Simulation summary

Task: estimate the SevenNet-0 (machine-learned potential) result for Ta₂NbN₃ (P3, #143) (remark: without LO-TO splitting).
Answer: highest Γ-point phonon frequency 615 cm⁻¹

Task: estimate the GFN1-xTB (tight binding) result for ordered Ge₀.₇₅Si₀.₂₅ (P6₃mc, #186) (biaxial ε∥ = -0.8%, (0001) plane) (remark: without LO-TO splitting).
Answer: highest Γ-point phonon frequency 332 cm⁻¹

Task: estimate the DFT-PBEsol result for alpha-hafnium metal (remark: without LO-TO splitting).
Answer: highest Γ-point phonon frequency 106 cm⁻¹

Q: What does DFT-r2SCAN give for B2 RuTi (Pm-3m, #221) (remark: without LO-TO splitting)?
A: The highest Γ-point phonon frequency is 234 cm⁻¹.

Task: estimate the PBE+D3(BJ) result for BiAsSeTe₂ (R3m, #160) (using the BiSbSeTe₂ cell parameters) (remark: without LO-TO splitting).
Answer: highest Γ-point phonon frequency 179 cm⁻¹

Experimentally, BP (F-43m) has a highest zone-centre phonon of 794 cm⁻¹ (zinc blende, 300 K, Raman scattering).
Task: estimate the r2SCAN+D3(BJ)-ATM result for zinc-blende boron monophosphide (remark: without LO-TO splitting).
Answer: highest Γ-point phonon frequency 826 cm⁻¹

Q: What does SevenNet-l3i5+D3(BJ) (machine-learned potential) give for KH₂PO₃Se (Cm, #8) (remark: without LO-TO splitting)?
A: The highest Γ-point phonon frequency is 2503 cm⁻¹.

When YTaO4 (C2/c) is measured, the highest zone-centre phonon is 825 cm⁻¹ (powder, Raman at room temperature).
Q: What does SevenNet-0 (machine-learned potential) give for yttrium orthotantalate (YTaO₄) (P-4m2, #115) (remark: without LO-TO splitting)?
A: The highest Γ-point phonon frequency is 673 cm⁻¹.

Experiment gives CdS (F-43m) a highest zone-centre phonon of 246 cm⁻¹ (film, 4.1 nm, 100 K, in situ resonant Raman).
Task: estimate the vdW-DF-cx result for wurtzite CdS (P63mc) (+2% biaxial strain in the (10-10) plane) (remark: without LO-TO splitting).
Answer: highest Γ-point phonon frequency 289 cm⁻¹

Q: What does PET-OMAD-S (machine-learned potential) give for ordered Zr₀.₅Ti₀.₅N (P4/mmm, #123) (-2.4% biaxial strain parallel to (001), zero out-of-plane strain) (remark: without LO-TO splitting)?
A: The highest Γ-point phonon frequency is 648 cm⁻¹.

Q: What does DFT-r2SCAN give for YSc2In2N5 (Imm2) (remark: without LO-TO splitting)?
A: The highest Γ-point phonon frequency is 612 cm⁻¹.

Task: estimate the DFT-PBEsol result for Pb₂YNbO₆ (Fm-3m, #225) (remark: without LO-TO splitting).
Answer: highest Γ-point phonon frequency 837 cm⁻¹

Q: What does DFT-PBE give for FeSi-type ruthenium monosilicide (P2₁3, #198) ([111] axis strained uniaxially by +3%) (remark: without LO-TO splitting)?
A: The highest Γ-point phonon frequency is 433 cm⁻¹.

Task: estimate the PBE+D3(BJ) result for SnZnO2 (P4mm) (remark: without LO-TO splitting).
Answer: highest Γ-point phonon frequency 515 cm⁻¹

Task: estimate the DFT-PBE result for YbMg₂Bi₂ (P-3m1, #164) (remark: without LO-TO splitting).
Answer: highest Γ-point phonon frequency 217 cm⁻¹

Q: What does CHGNet 0.3.0 (machine-learned potential) give for a sheet of GaTe (on the lattice of GaSe) (remark: without LO-TO splitting)?
A: The highest Γ-point phonon frequency is 176 cm⁻¹.

Measurements on unstrained GaSe0.5S0.5 (alloy, layered hexagonal, P63/mmc) find a highest zone-centre phonon of 340 cm⁻¹ (Raman spectroscopy).
Q: What does PBE+D3(BJ) give for ordered GaSe₀.₅S₀.₅ (P6₃mc, #186) (biaxial ε∥ = -0.75%, (0001) plane) (remark: without LO-TO splitting)?
A: The highest Γ-point phonon frequency is 340 cm⁻¹.

Task: estimate the DFT-PBEsol result for tungstia (WO₃) (P4/nmm, #129) (biaxial ε∥ = -2%, (001) plane) (remark: without LO-TO splitting).
Answer: highest Γ-point phonon frequency 1103 cm⁻¹

Q: What does MACE-MPA-0 (machine-learned potential) give for rock-salt YAs (Fm-3m) (remark: without LO-TO splitting)?
A: The highest Γ-point phonon frequency is 165 cm⁻¹.

Task: estimate the GFN1-xTB (tight binding) result for SnSi3 (Pmn21) (on the lattice of GeSi3) (remark: without LO-TO splitting).
Answer: highest Γ-point phonon frequency 536 cm⁻¹

Q: What does PET-OMat-S (machine-learned potential) give for GaB₂N₂P (P3m1, #156) (under 10 GPa) (remark: without LO-TO splitting)?
A: The highest Γ-point phonon frequency is 1116 cm⁻¹.

Q: What does DFT (LDA) give for Sc₂YN₃ (Immm, #71) (remark: without LO-TO splitting)?
A: The highest Γ-point phonon frequency is 562 cm⁻¹.

Q: What does DFT-PBEsol give for ScYOsMg (F-43m) (remark: without LO-TO splitting)?
A: The highest Γ-point phonon frequency is 285 cm⁻¹.

Task: estimate the SevenNet-0 (machine-learned potential) result for ordered GaP₀.₅As₀.₅ (P3m1, #156) (remark: without LO-TO splitting).
Answer: highest Γ-point phonon frequency 334 cm⁻¹

As measured, unstrained CuCl (F-43m) has a highest zone-centre phonon of 166 cm⁻¹ (4.2 K, inelastic neutron scattering).
Q: What does GFN1-xTB (tight binding) give for nantokite (copper monochloride) ([001] axis strained uniaxially by +1%) (remark: without LO-TO splitting)?
A: The highest Γ-point phonon frequency is 220 cm⁻¹.

Task: estimate the rigid-ion Morse (force field) result for SnSi3O8 (P3m1) (remark: without LO-TO splitting).
Answer: highest Γ-point phonon frequency 1134 cm⁻¹

Q: What does PET-OMat-S (machine-learned potential) give for PdNi₃GeSi (P3m1, #156) (remark: without LO-TO splitting)?
A: The highest Γ-point phonon frequency is 351 cm⁻¹.

When NiPS3 (C2/m) is measured, the highest zone-centre phonon is 588.4 cm⁻¹ (monoclinic layered, single crystal, 300 K, Raman).
Task: estimate the rVV10 result for NiPS3 (C2/m) (remark: without LO-TO splitting).
Answer: highest Γ-point phonon frequency 530 cm⁻¹

Q: What does MACE-MPA-0 (machine-learned potential) give for ScInN2 (P4/mmm) (remark: without LO-TO splitting)?
A: The highest Γ-point phonon frequency is 467 cm⁻¹.

As measured, unstrained InSb (zincblende, F-43m) has a highest zone-centre phonon of 179.6 cm⁻¹ (300 K, polarized micro-Raman).
Task: estimate the PET-OMat-S (machine-learned potential) result for indium monoantimonide (InSb) (biaxial ε∥ = +2%, (001) plane) (remark: without LO-TO splitting).
Answer: highest Γ-point phonon frequency 159 cm⁻¹

Q: What does MACE-MPA-0 (machine-learned potential) give for SrCuOS (Cmcm) (remark: without LO-TO splitting)?
A: The highest Γ-point phonon frequency is 479 cm⁻¹.

Task: estimate the MACE-MPA-0 (machine-learned potential) result for GeVCSn (P3m1, #156) (remark: without LO-TO splitting).
Answer: highest Γ-point phonon frequency 598 cm⁻¹